Simulation summary

PET-OMAD-S (machine-learned potential) gives the (100) face of Zr2TaSi2 [P4/mbm] (6.8 Å thin film) a surface formation energy of 2.54 J/m^2.
HSE06 predicts that the (100) face of Zr2N2O [I4/mmm] (12.0 Å thin film) has an average nearest-neighbor distance of 2.013 Å, a slab thickness between the outermost nuclei of 9.964 Å and a closest atom–atom distance of 1.951 Å.
r2SCAN+rVV10 gives a neutral vacancy on the aluminum sublattice in V7Al [Cmmm] (supercell size: 32 atoms, chemical potential limit: Al-rich) a ΔEf of 3.48 eV.
r2SCAN+rVV10 gives Nb substituting for W in WMo2VTe8 [P-6m2] (1 in 4) an energy of substitution of -1.29 eV.
HSE06 predicts that the (0001) face of Sn2Se3 [R-3c] (6.5 Å thin film) has a computed direct band gap of 1.268 eV.
LC-ωPBE gives neutral titanium on the silicon site in Ti3SiO8 [P2/m] (cell size N_atoms = 48) a computed maximum bandgap in the neighbourhood of the Fermi energy of 8.689 eV and a computed HOMO-LUMO energy gap ΔEHL of 8.689 eV.
r2SCAN+SOC predicts that NbRu3Ge2 [P4/mmm] has a heat of formation of -0.25 eV atom⁻¹.
PBEsol predicts that Hf2ZrTi3N6 [Cm] has a bulk modulus K of 273 GPa.
PBEsol gives an yttrium atom occupying a lanthanum lattice site in La2Pd3AuAs4 [C222] (1/6 substitution) an energy of substitution of 0.80 eV.
vdW-DF2 predicts that CuMoO4-III (remark: not the ground state) has a computed HOMO-LUMO energy gap ΔEHL of 0.000 eV.
PBEsol gives the (110) surface of L10 CoNi [P4/mmm] (10.3 Å film) a surface formation energy of 2.79 J/m^2.
LDA gives Mg2Sc3Pt3 [P6_3/mcm] a near-Fermi-level density of states (DOS, window half-width ≈ 0.4 eV) of 0.703 states/eV per atom.
r2SCAN gives a (010)-oriented film of Y2IrGe (slab thickness of about 8 Å, surface indexed in the ordered cell) an E_vac − EF of 3.59 eV.
PET-OMat-S (machine-learned potential) gives WMoIrAg [Pmma] a cell volume per atom of 15.6 Å^3/atom.
PET-OMat-S (machine-learned potential) gives the (110) face of Sc2Ag3 [I4/mmm] (4.9 Å thin film) a surface formation energy of 0.98 J/m^2.
GW (G0W0 from r2SCAN) gives CuBO2 [I-42d] a computed maximum bandgap in the neighbourhood of the Fermi energy of 2.490 eV and a computed HOMO-LUMO energy gap ΔEHL of 2.490 eV.
LDA gives Mn2AlZn [P4/mmm] a net magnetization of 1.11 Bohr magnetons per atom.
r2SCAN+SOC predicts that a (001)-oriented film of PtCu2 (approximately 11 Å thick, with Fe on the outermost Cu sites) has a net magnetization of 0.63 Bohr magnetons per atom.
rVV10 predicts that Lu substituting for In in InSiTe3 [P-31m] (1 in 6) has a unit-cell parameter a of 7.223 Å, a lattice parameter c of 7.188 Å, a mean dopant-site bond length (CN = 6) of 3.075 Å and a ΔV/V (per-atom volumes) of 0.475 %.
DD-PBE0 gives a nickel atom occupying a selenium lattice site (site 1 of 3) in HfSe3 [P2_1/m] (1/24 substitution) a computed maximum bandgap in the neighbourhood of the Fermi energy of 0.546 eV and a computed HOMO-LUMO energy gap ΔEHL of 0.546 eV. Experimentally, undoped HfSe3 (P21/m) has a band gap of 1.02 eV.
r2SCAN+rVV10 gives the (110) surface of Co3CuAl4 [P2/m] (6.9 Å film) an E_vac − EF of 4.69 eV.
r2SCAN+D3(BJ) predicts that an arsenic atom occupying a sulfur lattice site in Ag2Al2STe3 [C2] (1/4 substitution) has a computed maximum bandgap in the neighbourhood of the Fermi energy of 1.318 eV and a computed HOMO-LUMO energy gap ΔEHL of 0.172 eV.
r2SCAN predicts that a neutral interstitial lithium atom in K3CrO8 [I-42m] (relative to the pure elements, supercell of 24 atoms) (remark: doubtful) has a ΔEf of -0.92 eV.
r2SCAN gives a neutral vacancy on the niobium sublattice in Nb2FeB2 [P4/mbm] (cell size N_atoms = 30) a near-Fermi-level density of states (DOS, window half-width ≈ 0.4 eV) of 0.447 states/eV per atom, a spin polarisation in the vicinity of the Fermi level of 9.94 %, a net spin magnetization integrated over the cell of 11.73 μ_B and a largest atomic spin magnetic moment of 2.288 μ_B.
PBEsol predicts that FrHPo [Amm2] (remark: without LO-TO splitting) has an ω_max(Γ) of 3972 cm⁻¹.
HISS predicts that ScVO4 [P2/c] has a computed direct band gap of 4.256 eV. Experiment gives ScVO4 (I41/amd) an optical gap of 3.49 eV (77 K, lowest band of the luminescence excitation spectrum).
GW (G0W0 from r2SCAN) gives a gallium atom occupying an indium lattice site (site 2 of 2) in InAl2As3 [P1] (1/4 substitution) a computed maximum bandgap in the neighbourhood of the Fermi energy of 1.878 eV and a computed HOMO-LUMO energy gap ΔEHL of 1.878 eV.
HSE06 gives Cl substituting for F (next to 2 Co) in Ag2CoAlF7 [Imma] (1 in 28) a net spin magnetization integrated over the cell of 12 μ_B and a largest atomic spin magnetic moment of 2.748 μ_B.
r2SCAN+SOC gives the (001) face of AgInSn3 [C2/m] (5.8 Å thin film) an E_vac − EF of 4.27 eV.
HSEsol gives a (10-11) film of MgPd6Ga8 (about 12 Å thick (on the ordered crystal's own axes), with Al for the outermost Ga) an E_vac − EF of 4.49 eV.
PBEsol predicts that the (010) surface of CaMg2Cu2 [Cmc21] (9.0 Å film) has a surface formation energy of 0.66 J/m^2.
PBEsol predicts that the (100) face of AcZnAsO [P4/nmm] (6.2 Å thin film) has an electron affinity of 2.99 eV.